Calculated properties

MACE-MPA-0 (machine-learned potential) predicts that Ta2ZrMoP4 (Pmm2) has a G_H of 103.0 GPa, an aggregate Young's modulus Y (VRH) of 259.1 GPa, a Voigt-Reuss-Hill Poisson ratio ν_VRH of 0.257, a longitudinal wave velocity of the polycrystalline aggregate of 5.930 km s⁻¹, a transverse acoustic velocity v_T in polycrystalline form of 3.390 km s⁻¹ and an elastic-constant Debye temperature T_D of 449.0 K.
vdW-DF2 gives CaGeF6 (Fm-3m) a G_H of 25.10 GPa, an aggregate Young's modulus Y (VRH) of 66.07 GPa, a relative total energy (R-3 phase taken as zero) of 12.70 meV atom⁻¹ and a Voigt-Reuss-Hill Poisson ratio ν_VRH of 0.316.
HSE06+D3(BJ) gives Sr2AsPS6 (R3) a calculated band gap of 3.50 eV.
TASK gives CaV2O4 (Fd-3m) a calculated band gap of 0.00 eV. In the lab, CaV2O4 (Pnma) shows an optical gap of 0.07 eV (onset of optical conductivity, optical conductivity from reflectivity).
PBEsol gives B2Al4AsSb5 (P3m1) (remark: without LO-TO splitting) a highest-frequency Γ mode without LO–TO splitting of 540 cm^-1.
MACE-MPA-0 (machine-learned potential) predicts that Co4Al3Si (P4/mmm) has a mean atomic volume of 11.3 Å³ per atom.
HSE06 predicts that Ca2MgNBi (P4/mmm) has a mean atomic volume of 21.3 Å³ per atom.
BEEF-vdW gives Sc2Te (I4/mmm) (-1.5% biaxial strain in the (001) plane) a calculated band gap of 0.00 eV.
r²SCAN predicts that RbMgTlF4 (I4mm) (+2.4% biaxial strain in the (001) plane) (remark: doubtful: two programs disagree under PBEsol) has a longest center-to-vertex distance in the Tl coordination polyhedron of 2.947 Å.
HISS gives InVO4 (indium orthovanadate) (I4_1/a) a min. optical phonon freq. at Γ (imag. as negative) of 117.0 cm^-1.
PBEsol gives Ir4N (Pm-3m) a mean atomic volume of 13.0 Å³ per atom.
AM05 gives SnSi5C6 (P3m1) a harmonic average of the effective mass of holes over crystal directions of 0.589 mₑ.
PET-MAD-S 1.6 (machine-learned potential) gives NiAs-type BaO (P63/mmc) (started as P63/mmc) a mean atomic volume of 20.6 Å³ per atom.
MACE-MPA-0 (machine-learned potential) gives Y6C3Se2S (C2/m) (at 3 GPa) (remark: without LO-TO splitting) a highest-frequency Γ mode without LO–TO splitting of 429 cm^-1.
SevenNet-l3i5 (machine-learned potential) predicts that TaW3 (Immm) has a min. optical phonon freq. at Γ (imag. as negative) of 114.5 cm^-1.
r²SCAN predicts that ordered Mg0.2Cd0.2Zn0.6S (R3m) (-1% uniaxial strain along [1-100]) (remark: without LO-TO splitting) has a highest-frequency Γ mode without LO–TO splitting of 397 cm^-1.
r²SCAN gives Cs2PbCl3I (I4mm) a ΔE_f of -1.82 eV per atom.
HSE06 predicts that RhAuCu4 (F-43m) has a ΔE_f of 0.05 eV per atom.
PBEsol gives CaIr2SiGe (I4mm) (+2% biaxial strain in the (100) plane, other dimensions held) an electronic DOS in a window of about ±0.2 eV centered on the Fermi energy of 0.280 states/eV per atom, a strain energy of 12.93 meV atom⁻¹ and an average in-plane stress (tensile positive) of 5.734 GPa.
HSE06 gives CsF2 (I4/mmm) a calculated band gap of 0.00 eV.
PET-MAD-S 1.6 (machine-learned potential) gives ZrNbCSn (P-3m1) (remark: without LO-TO splitting) a highest-frequency Γ mode without LO–TO splitting of 555 cm^-1.
PBEsol gives Ta3Pb (Cmcm) a mean atomic volume of 18.8 Å³ per atom.
LDA gives Mo2IrNi (Cmmm) (remark: doubtful: it includes the strain energy of another functional's geometry) a ΔE_f of -0.13 eV per atom.
PBEsol gives ordered Mg0.5Hg0.25Zn0.25Se (R3m) (remark: doubtful: two programs disagree under PBEsol) a κ_L along the c axis at 300 K of 0.835 W/mK.
PBEsol gives Mg3Y3PtSi2 (P-62m) an electrical resistivity at 300 K of 44.8 μΩ·cm.
r²SCAN predicts that LaNiBi2 (P4/nmm) has a ΔE_f of -0.62 eV per atom.
PBEsol gives TiNb3C3 (R3m) a min. optical phonon freq. at Γ (imag. as negative) of 76.69 cm^-1.
LDA+SOC predicts that CaMgSbH (P4/nmm) has a ΔE_f of -0.72 eV per atom.
PBEsol gives Ta2NiIrPt2Zn2 (C222) (+0.8% biaxial strain in the (001) plane) (remark: without LO-TO splitting) a highest-frequency Γ mode without LO–TO splitting of 224 cm^-1.
PBEsol gives Cs2Au2ZrS3Se (P1) a m_e* of 0.28 mₑ.
r²SCAN gives Pb7ZnTe8 (Pmmm) a mean atomic volume of 33.5 Å³ per atom.
LDA predicts that La3Sn (Pm-3m) has a mean atomic volume of 30.3 Å³ per atom. In the lab, it shows a volume of 33.65 Å³/atom (diffraction).